DFT results

crystal; space group; case; experiment; functional; volume [Å³/atom]
RhNiSi2; P4mm; -; -; r2SCAN; 12.4
V₆Pd₂CuAu; Amm2; -1% uniaxial strain parallel to [001]; -; HSE06; 13.7
scheelite ZrGeO₄; -; -; volume = 10.41 Å³/atom (diffraction); optB88-vdW; 10.8
AlNbO₄; F-43m; at a pressure of 6 GPa; -; PET-OMAD-S+D3(BJ) (machine-learned potential); 22.3
RhB; I4/mmm; -; -; MS-B86bl; 11.9
Na₂HOCl; P2₁/m; -; -; PBEsol; 15.0
NaBeSb; P-6m2; -; NaBeSb (P63/mmc): volume = 23.10 Å³/atom (diffraction); PET-OMAD-S (machine-learned potential); 23.0
ordered MgSe₀.₂₅Te₀.₇₅; R3m; -; -; SCAN+rVV10; 31.4
In₂Al₂AsBi₃; P-4m2; -; -; TM; 31.9
ZrTiAs2; P63mc; -; -; HSE06; 18.5
CrAl5; P6322; -; -; PET-OMAD-S (machine-learned potential); 14.4
Ag₂SiS₃; Cc; -1% uniaxial strain parallel to [010]; -; AM05; 20.9
Zr₃Ni₂Ga; P4/mmm; -; -; HSE06; 17.1
K2NiF4-type Ca2SiO4; I4/mmm; +0.8% uniaxial strain along [110]; unstrained Ca2SiO4 (P21/c): volume = 12.33 Å³/atom (diffraction); r2SCAN; 10.6
RbK₄CuO₂S; P4/mmm; -; -; HSE06; 27.4
TiNi₄Pt; F-43m; -; -; EAM (force field); 12.3
RhIn; P63/mmc; -; RhIn (Pm-3m): volume = 16.32 Å³/atom (diffraction); SCAN+rVV10; 18.7
L12 Pd₃Sn; Pm-3m; -; volume = 15.61 Å³/atom (diffraction); rev-vdW-DF2; 16.6
NiO2; P63mc; -0.75% biaxial strain in the (0001) plane; -; HSE06+D3; 10.0
Ti₂IrRh₃Sn₂; C222; -; -; r2SCAN; 15.6
CdCu; P4/mmm; -; -; HSE06; 16.2
Lu₄SnC₂Bi; P-6m2; -; -; PBEsol; 20.1
Ba2AsTaO6; Fm-3m; -; -; MACE-MPA-0 (machine-learned potential); 14.7
CuPbSb; P2₁3; -; -; HSE06; 24.3
CaInP; P3m1; -; -; PET-OMAD-S (machine-learned potential); 25.1
SrPdAl₃; I4mm; -; -; r²SCAN+rVV10; 20.7
Sn2Ge5Si; P3m1; +3% uniaxial strain along [0001]; -; PBEsol; 25.8
V₄Ni; C2/m; -; -; PBEsol; 12.3
Ta2Ni4Al3Ge3; I4/mmm; -; -; HSE06; 13.4
CsScS₂; R3m; -; -; WC; 25.0
SeO₂; P4₁2₁2; -; SeO2 (P42/mbc): volume = 14.65 Å³/atom (173 K, diffraction); r2SCAN; 14.7
Zn₄SSeTe₂; Cm; +3% uniaxial strain parallel to [010]; -; HSE06; 25.5